Compound, Symmetry, Case, Theory, Remark, Result, expt.
ordered CdS0.5Se0.5, -, 2D sheet, r²SCAN, -, hole effective mass (harmonic mean over directions) 0.265 m₀, -
ordered Sn0.5Si0.5O2, P2, -, rigid-ion Morse (force field), -, lowest zone-centre optic mode frequency (negative when imaginary) 23.49 1/cm, -
ordered Nb0.5Ta0.5Mo, Fm-3m, -, PET-MAD-S 1.6 (machine-learned potential), -, lowest zone-centre optic mode frequency (negative when imaginary) 161.9 1/cm, -
MoSeTe, -, "sheet, +2.4% biaxial strain in its plane", Stillinger-Weber (force field), -, energy difference ΔE with respect to the unstrained lattice 13.62 meV per atom; mean normal membrane stress (tension positive) 2.525 N/m, -
ZrTi2Cr2N5, R3m, under uniaxial strain of +1% in the [0001] direction, GGA-PBE, -, net magnetization 0.44 μB per atom, -
NbN (niobium mononitride), P63mc, -, GGA-PBE, -, mean atomic volume 13.1 Å^3/atom, NbN (Fm-3m): volume = 10.47 Å³/atom (diffraction)
ordered In0.5Al0.5P, P-4m2, under uniaxial strain of -1% in the [001] direction, GGA-PBE, -, electron effective mass m* 0.17 m₀, -
L12 PdCu3, Pm-3m, -1% biaxial strain in the (001) plane, MEAM (force field), -, energy difference ΔE with respect to the unstrained lattice 1.061 meV per atom; mean in-plane normal stress in the tension-positive convention -1.442 GPa, -
Sr2Mn2O5, P4/mmm, "AFM, alternating (100) planes", GGA-PBEsol, -, mean atomic volume 12.0 Å^3/atom, Sr2Mn2O5 (Pbam): volume = 12.58 Å³/atom (diffraction)
bcc cesium, -, -, optB88-vdW, -, bulk modulus K 6 GPa, bulk modulus = 2 GPa (300 K)
Ga3NAs2, Imm2, -, PET-MAD-S 1.6 (machine-learned potential), -, bulk modulus K 87 GPa, -
NbMoPt2, Pmm2, -, r²SCAN, -, E_f -0.53 eV atom⁻¹, -
RuCoNi2Si8, P4mm, -, PET-OMat-S (machine-learned potential), -, C44 64.13 GPa; VRH Poisson's ratio 0.364; polycrystalline longitudinal sound velocity 6.441 km/s; transverse wave speed c_T in a polycrystalline solid 2.974 km/s; elastic-constant Debye temperature T_D 417.5 K, -
cubic perovskite STO, -, under biaxial strain of +2% in the (001) plane, r²SCAN, doubtful, hole effective mass (harmonic mean over directions) 1.221 m₀, -
TiNiAl2, Fm-3m, -, r²SCAN, -, net magnetization 0.49 μB per atom, -
RuCoSi2, P21, under biaxial strain of -2% in the (001) plane, GGA-PBEsol, "doubtful: the average over energy may be far from the value at the Fermi level itself, and can even change the other way", DOS near E_F (about ±0.2 eV) 0.731 states/eV per atom, -